DFT (PBEsol) run on Cs2Cu2TiSe4 (P4_2/mcm, tetragonal), at 0.5 gigapascals finished: (V − V_0)/V_0 = -1.444 %
DFT (PBEsol) run on rhombohedral lithium niobate (R3c, rhombohedral) finished: static k value = 38.6; vs measured: static permittivity = 28 (single crystal, 298 K, component along modulating field)
WC run on WNi (R-3m, rhombohedral) finished: DOS within ~0.2 eV of E_F = 1.082 states/eV per atom, mean Fermi speed = 4.295 10⁵ m/s
HSE06@PBE run on ordered MoSe0.5S1.5, 2D form finished: calculated direct gap E_g,dir = 2.098 eV
SevenNet-0 (machine-learned potential) run on Pd2Ni2SiGe3 (Pm, monoclinic) finished: lowest zone-center optical phonon frequency (negative if imaginary) = 67.00 1/cm
r2SCAN meta-GGA run on Ag3IBr2 (P-3m1) finished: bulk modulus B = 43 GPa
WC run on TaAl (Cmmm) finished: DOS within ~0.2 eV of E_F = 0.368 states/eV per atom
DFT (PBEsol) run on cubic barium chloride (Fm-3m, cubic), ε_[001] = +0.5%, uniaxial (remark: doubtful) finished: conduction-band effective mass = 0.89 m_0
WC run on Cd2HgF6 (P-3m1) finished: formation enthalpy = -1.90 eV atom⁻¹
HSE06 hybrid DFT run on Bi2S3, sheet finished: IP = 6.78 eV
AM05 run on antimony trioxide (P-3m1, trigonal) finished: V/N = 14.3 A^3/atom; vs measured: Sb2O3 (Fd-3m): volume = 17.17 Å³/atom (diffraction)
DFT (PBE) run on pyrochlore Sb2Pb2O7, ε_[110] = +2%, uniaxial finished: mass density = 7.912 g/cm3, mean distance to the closest neighbouring atom = 2.133 Å, smallest first-neighbour distance of lead = 2.286 Å, distance from lead to the furthest atom in its first coordination sphere = 2.434 Å, mean transverse strain ε_trans = -0.494 %
MACE-MPA-0 (machine-learned potential) run on ReNbS2Te2, 2D form finished: formation enthalpy = -0.43 eV atom⁻¹
DFT (PBE) run on clinopyroxene magnesium metagermanate (C2/c, monoclinic), at 6 gigapascals finished: V/N = 10.9 A^3/atom; vs measured: MgGeO3 (C2/c) at ambient pressure: volume = 10.88 Å³/atom (293 K, diffraction)
DFT (PBE) run on lanthanum tantalate (I-4m2, tetragonal) (remark: without LO-TO splitting) finished: ω_max(Γ) = 692 1/cm; vs measured: LaTaO4 (P21/c): highest zone-centre phonon = 832 cm⁻¹ (polycrystal, 97.5% dense, infrared reflectivity fit)
DFT (PBE) run on GdInGa2O6 (Cm, monoclinic) finished: conduction-band effective mass = 0.25 m_0
SevenNet-l3i5 (machine-learned potential) run on La3Se4Br (C2/m, monoclinic) (remark: without LO-TO splitting) finished: ω_max(Γ) = 204 1/cm
DFT (PBEsol) run on TaReS2Te2 (Imm2, orthorhombic) finished: DOS within ~0.4 eV of E_F = 0.482 states/eV per atom
DFT (PBEsol) run on ordered ReSe1.5S0.5, 2D form, under an in-plane biaxial strain of -1.5% finished: orientationally averaged effective hole mass (harmonic average) = 1.517 m_0, total energy per atom referenced to zero strain = 8.582 meV/atom, avg. in-plane σ_2D (tension > 0) = -2.770 N/m
rev-vdW-DF2 run on VBiCl (P3m1, trigonal) finished: net spin moment = 0.39 μB/atom
DFT (PBE) run on HfPtSSe3 (P3m1, trigonal) (remark: doubtful: it includes the strain energy of another functional's geometry) finished: formation enthalpy = -0.93 eV atom⁻¹
RPBE run on ordered AlSe0.5S0.5, 2D form, under an in-plane biaxial strain of +6% finished: IP = 5.67 eV
Tersoff (force field) run on SC16 gallium arsenide, (111) in-plane biaxial strain of +1.5% finished: total energy per atom referenced to zero strain = -16.83 meV/atom, average of the two in-plane principal stresses (tension taken as positive) = 2.534 GPa
DFT (PBE) run on ordered Ga0.5In0.5N (P3m1, trigonal) finished: calculated bandgap = 0.35 eV; vs measured: Ga0.5In0.5N (alloy, wurtzite, P63mc): band gap = 1.75 eV (film, 295 K, optical absorption)
DFT-LDA run on NbWS4 (P-6m2) (remark: doubtful: it includes the strain energy of another functional's geometry) finished: formation enthalpy = -1.22 eV atom⁻¹
DFT (PBEsol) run on Sc2BN3 (P6_3mc, hexagonal) finished: conduction-band effective mass = 0.40 m_0
DFT (PBEsol) run on ordered Sn0.5Ge0.5O2 (Pmn2_1, orthorhombic) finished: V/N = 10.8 A^3/atom
DFT (PBE) run on ordered CdS0.5Se0.5 (P3m1, trigonal), +3% biaxial strain parallel to (11-20), zero out-of-plane strain (remark: without LO-TO splitting) finished: ω_max(Γ) = 223 1/cm
PBE+D3(BJ) run on Mg2CaHgO4 (R3m, rhombohedral), at 5 gigapascals finished: conduction-band effective mass = 0.38 m_0
PET-OMAD-S+D3(BJ) (machine-learned potential) run on ordered Cd0.5Zn0.5Se (P3m1, trigonal) finished: structural energy difference relative to the Pmc21 form = 17.36 meV/atom
r2SCAN meta-GGA run on modified-fluorite ruthenium dioxide finished: lattice constant a = 4.838 Å, mass density = 7.805 g/cm3, mean distance to the closest neighbouring atom = 1.981 Å; vs measured: a = 4.859 Å (time-of-flight neutron powder diffraction); RuO2 (tetragonal, P42/mnm): density = 7.05 g/cm³ (298 K)
PET-OMat-S (machine-learned potential) run on beta-TaNO (P21/c) finished: V/N = 10.9 A^3/atom; vs measured: volume = 10.66 Å³/atom (diffraction)